Simulation summary

GeSiS₃ (space group P2₁/c) by HSE06 hybrid DFT → formation energy from the elements -0.53 eV atom⁻¹
orthorhombic perovskite CaRuO₃, bands: r2scan, kelvin: 600 by r2SCAN+DMFT on the frontier bands at 600 K, paramagnetic → calculated electronic gap of the paramagnetic phase from dynamical mean-field theory applied to the frontier bands 0.0 eV; vs measured: CaRuO3 (Pnma): band gap 0 eV (a metal, no gap)